Computed values

## Co (space group Fd-3m)
MEAM (force field) results
longitudinal wave velocity of the polycrystalline aggregate: 5.926 km s⁻¹
speed of sound (shear waves, polycrystal): 3.218 km s⁻¹
θD from the mean sound velocity: 473.8 K
experiment: Co (P63/mmc): longitudinal speed of sound = 5.73 km/s (polycrystal), transverse speed of sound = 3.1 km/s (293 K); Co (phase not stated): Debye temperature = 445 K (low temperature limit)

## TiCoBi (space group F-43m)
MACE-MPA-0 (machine-learned potential) results
longitudinal wave velocity of the polycrystalline aggregate: 4.878 km s⁻¹
speed of sound (shear waves, polycrystal): 2.480 km s⁻¹
θD from the mean sound velocity: 314.7 K

## Li2TlPb (space group Fm-3m)
PBE results
longitudinal wave velocity of the polycrystalline aggregate: 2.385 km s⁻¹
speed of sound (shear waves, polycrystal): 1.205 km s⁻¹
θD from the mean sound velocity: 143.7 K

## MnFeCo6 (space group Fm-3m)
SevenNet-l3i5 (machine-learned potential) results
longitudinal wave velocity of the polycrystalline aggregate: 5.209 km s⁻¹
speed of sound (shear waves, polycrystal): 2.879 km s⁻¹
θD from the mean sound velocity: 429.7 K

## LiPd7 (space group Fm-3m)
GFN1-xTB (tight binding) results
longitudinal wave velocity of the polycrystalline aggregate: 3.913 km s⁻¹
speed of sound (shear waves, polycrystal): 1.483 km s⁻¹
θD from the mean sound velocity: 201.5 K

## Zr3SiC4 (space group P-43m)
SevenNet-l3i5 (machine-learned potential) results
longitudinal wave velocity of the polycrystalline aggregate: 6.322 km s⁻¹
speed of sound (shear waves, polycrystal): 2.823 km s⁻¹
θD from the mean sound velocity: 381.8 K

## PbSe (space group Fm-3m), keeping the PbS lattice
LDA results
longitudinal wave velocity of the polycrystalline aggregate: 3.917 km s⁻¹
speed of sound (shear waves, polycrystal): 2.046 km s⁻¹
θD from the mean sound velocity: 232.5 K
experiment: unstrained PbSe (NaCl type, Fm-3m): longitudinal speed of sound = 3220 m/s, transverse speed of sound = 1760 m/s; unstrained PbSe (cubic, Fm-3m): Debye temperature = 138 K (single crystal)

## In4SbP3 (space group P-43m), keeping the In4SbAs3 lattice
r2SCAN+D3(BJ)-ATM results
longitudinal wave velocity of the polycrystalline aggregate: 4.141 km s⁻¹
speed of sound (shear waves, polycrystal): 2.459 km s⁻¹
θD from the mean sound velocity: 261.6 K

## RhSb3 (space group Im-3)
SevenNet-0 (machine-learned potential) results
longitudinal wave velocity of the polycrystalline aggregate: 3.912 km s⁻¹
speed of sound (shear waves, polycrystal): 1.661 km s⁻¹
θD from the mean sound velocity: 189.3 K

## β-HgS, keeping the CdS lattice
PBE results
longitudinal wave velocity of the polycrystalline aggregate: 3.262 km s⁻¹
speed of sound (shear waves, polycrystal): 1.380 km s⁻¹
θD from the mean sound velocity: 156.5 K
experiment: unstrained HgS (cinnabar, P3121): longitudinal speed of sound = 2.4 km/s, transverse speed of sound = 1.27 km/s; unstrained HgS (phase not stated): Debye temperature = 152 K (calorimetric, extrapolated to 0 K)

## Mg4SnSiO8 (space group F-43m)
MACE-MPA-0+D3(BJ) (machine-learned potential) results
longitudinal wave velocity of the polycrystalline aggregate: 8.176 km s⁻¹
speed of sound (shear waves, polycrystal): 4.507 km s⁻¹
θD from the mean sound velocity: 681.4 K

## B2 TaW
PBE results
longitudinal wave velocity of the polycrystalline aggregate: 4.388 km s⁻¹
speed of sound (shear waves, polycrystal): 2.002 km s⁻¹
θD from the mean sound velocity: 260.9 K

## ZnCd3Te4 (space group P-43m)
MACE-MPA-0 (machine-learned potential) results
longitudinal wave velocity of the polycrystalline aggregate: 3.147 km s⁻¹
speed of sound (shear waves, polycrystal): 1.560 km s⁻¹
θD from the mean sound velocity: 159.5 K

## 2H-Au
PBE results
longitudinal wave velocity of the polycrystalline aggregate: 3.059 km s⁻¹
speed of sound (shear waves, polycrystal): 1.154 km s⁻¹
θD from the mean sound velocity: 148.0 K
experiment: Au (Fm-3m): longitudinal speed of sound = 3.24 km/s (approximate), transverse speed of sound = 1.2 km/s (polycrystal, 295 K); Au (phase not stated): Debye temperature = 171 K (70 K, calorimetric, fitted to entropy at T)

## cubic VN
GFN1-xTB (tight binding) results
longitudinal wave velocity of the polycrystalline aggregate: 5.836 km s⁻¹
speed of sound (shear waves, polycrystal): 2.679 km s⁻¹
θD from the mean sound velocity: 443.3 K
experiment: Debye temperature = 527 K (NaCl type, 298 K, diffraction, X-ray Debye-Waller factors)

## ScN (space group Fm-3m), keeping the InN lattice
MACE-MPA-0 (machine-learned potential) results
longitudinal wave velocity of the polycrystalline aggregate: 8.934 km s⁻¹
speed of sound (shear waves, polycrystal): 5.759 km s⁻¹
θD from the mean sound velocity: 801.8 K
experiment: unstrained ScN (Fm-3m): Debye temperature = 721 K